Calculated properties

Task: estimate the r2SCAN result for tetragonal samarium vanadate in I4₁/amd, #141.
Answer: atomic volume 14.0 Å^3/atom
Experiment gives it a volume of 13.89 Å³/atom (diffraction).

Q: What does r2SCAN give for La₃AuGeS₇ in P6₃, #173?
A: The total (electronic + ionic) dielectric constant is 15.6.

Q: What does HSE06 with spin–orbit coupling give for holes in Ba3ZrSn2O9 in P-3m1?
A: The Seebeck coefficient S at T = 600 K and doping concentration 1e+18 cm⁻³ is 797 μV K⁻¹, the Seebeck coefficient S at T = 600 K and doping concentration 1e+19 cm⁻³ is 599 μV K⁻¹, the Seebeck coefficient S at T = 600 K and doping concentration 1e+20 cm⁻³ is 401 μV K⁻¹ and the Seebeck coefficient S at T = 600 K and doping concentration 1e+21 cm⁻³ is 203 μV K⁻¹.

Task: estimate the PBEsol result for Gd3ScO6 in R-3.
Answer: frequency of the most intense IR-active phonon 313 cm⁻¹, intensity of the strongest infrared line 2537 km/mol, summed IR intensity ΣI_IR 9264 km/mol and max. polar LO freq. 606 cm⁻¹

Task: estimate the HSE06 with spin–orbit coupling result for electrons in ScAl(BO3)2 in R-3.
Answer: maximum S²σ/τ at 300 K 19 ×10¹⁰ W/(m K² s), maximum S²σ/τ at 600 K 31 ×10¹⁰ W/(m K² s) and maximum S²σ/τ at 900 K 33 ×10¹⁰ W/(m K² s)

Task: estimate the r2SCAN+rVV10 and r2SCAN result for AgMg₂GaTe₄ in I4̄2m, #121.
Answer: frequency of the most intense IR-active phonon 250 cm⁻¹, intensity of the strongest infrared line 640 km/mol, summed IR intensity ΣI_IR 1545 km/mol and max. polar LO freq. 287 cm⁻¹

Q: What does r2SCAN with spin–orbit coupling give for holes in BaWTeO5F2 in P21/c?
A: The maximum S²σ/τ at 300 K is 6.4 ×10¹⁰ W/(m K² s), the maximum S²σ/τ at 600 K is 8.5 ×10¹⁰ W/(m K² s) and the maximum S²σ/τ at 900 K is 8.4 ×10¹⁰ W/(m K² s).

Task: estimate the r2SCAN+U result for CaV₄O₁₀ in Pmm2, #25 (remark: without LO-TO splitting).
Answer: highest phonon wavenumber at q = 0 (without LO–TO splitting) 1061 cm⁻¹

Q: What does r2SCAN give for Cr₃B₂ in P4/mbm, #127?
A: The Cr-projected ⟨ω_ph⟩ is 276 cm⁻¹ and the B-projected ⟨ω_ph⟩ is 593 cm⁻¹.

Task: estimate the r2SCAN result for MnInCrSe₃ in Cmcm, #63.
Answer: vib. free energy (50 K) 24 meV atom⁻¹, vib. free energy (100 K) 17 meV atom⁻¹, vib. free energy (200 K) -8 meV atom⁻¹, vib. free energy (298 K) -45 meV atom⁻¹, vib. free energy (600 K) -202 meV atom⁻¹ and vib. free energy (1000 K) -469 meV atom⁻¹

Q: What does HSE06 with spin–orbit coupling give for positive charge carriers (holes) in alpha-Ce(SO₄)₂·4H₂O (remark: The holes are so heavy that they may hop rather than move in bands, which the calculation assumes)?
A: The Seebeck coefficient S at T = 900 K and doping concentration 1e+18 cm⁻³ is 868 μV K⁻¹, the Seebeck coefficient S at T = 900 K and doping concentration 1e+19 cm⁻³ is 669 μV K⁻¹, the Seebeck coefficient S at T = 900 K and doping concentration 1e+20 cm⁻³ is 471 μV K⁻¹ and the Seebeck coefficient S at T = 900 K and doping concentration 1e+21 cm⁻³ is 274 μV K⁻¹.

Task: estimate the HSE06 with spin–orbit coupling result for electrons in the conduction band of Cu₂GaAlO₄ in P3̄m1, #164.
Answer: Seebeck coefficient S at T = 300 K and doping concentration 1e+18 cm⁻³ -419 μV K⁻¹, Seebeck coefficient S at T = 300 K and doping concentration 1e+19 cm⁻³ -227 μV K⁻¹ and Seebeck coefficient S at T = 300 K and doping concentration 1e+20 cm⁻³ -76 μV K⁻¹